Relaxed structures from a DFT study of SnO2 (P42/mnm) with V on 4.17% of the Sn sites (1.1×10²¹ cm⁻³); periodic array of neutral dopants, at the undoped r2SCAN lattice

They can include metastable forms, forms that only their symmetry keeps from distorting, and reference structures, such as a clean host or a free molecule. Many lattices were held, and may come from another functional.

A doped cell (48 O, 23 Sn and 1 V atoms, net moment 1 μB), relaxed in r2SCAN on the undoped crystal's lattice:
72
Lattice="0 9.5187 0 -9.5187 0 0 4.7593 4.7593 9.6027" pbc="T T T"
O -3.323 1.467 -0.001
Sn -9.517 4.757 -0.001
Sn -4.758 9.517 -0.001
O -0.892 0.892 1.51
O -8.622 8.623 1.512
O -5.699 0.909 1.596
Sn -7.16 2.355 1.591
Sn -2.36 2.361 1.588
O -8.606 3.816 1.596
O -3.829 3.83 1.598
O -5.685 5.685 1.598
O -0.909 5.699 1.596
Sn -7.154 7.155 1.587
Sn -2.354 7.161 1.591
O -3.816 8.606 1.596
O -6.219 3.295 3.191
O -1.444 3.291 3.192
Sn -4.757 4.758 3.202
Sn 0.002 4.758 3.198
O -3.295 6.221 3.191
O 1.449 6.225 3.192
O -6.223 8.071 3.192
O -1.448 8.068 3.198
Sn -4.757 9.517 3.198
Sn 0.002 9.517 3.162
O -3.29 10.964 3.192
O 1.451 10.967 3.198
Sn -7.137 2.378 4.8
O -3.834 3.835 4.812
O 0.926 3.834 4.801
O -5.68 5.681 4.811
O -0.922 5.681 4.8
Sn -7.137 7.137 4.8
Sn -2.378 7.138 4.8
O -3.834 8.594 4.801
O 0.924 8.594 4.788
O -5.681 10.441 4.8
O -0.922 10.44 4.788
Sn -2.378 11.897 4.8
O -6.207 3.308 6.402
O -1.465 3.311 6.408
Sn -4.758 4.758 6.437
Sn 0.002 4.757 6.403
O -3.308 6.208 6.402
O 1.467 6.204 6.407
O -6.205 8.05 6.408
O -1.461 8.054 6.409
Sn -4.758 9.516 6.403
Sn 0.001 9.517 6.397
O -3.311 10.983 6.408
O 1.464 10.979 6.408
O -0.939 5.668 8.005
Sn -2.401 7.114 8.009
Sn 2.398 7.12 8.012
O -3.847 8.576 8.005
O 0.929 8.59 8.001
O -0.926 10.444 8.002
O 3.85 10.457 8.005
Sn -2.395 11.913 8.012
Sn 2.405 11.92 8.008
O 0.943 13.366 8.005
O 3.867 5.652 8.088
O -3.863 13.382 8.087
V -4.758 4.757 9.601
O -3.377 6.138 9.602
O -1.475 8.039 9.601
O 3.293 8.082 9.601
Sn 0.002 9.517 9.601
O -3.289 10.951 9.602
O 1.48 10.995 9.602
O -1.432 12.808 9.601
O 3.382 12.896 9.601
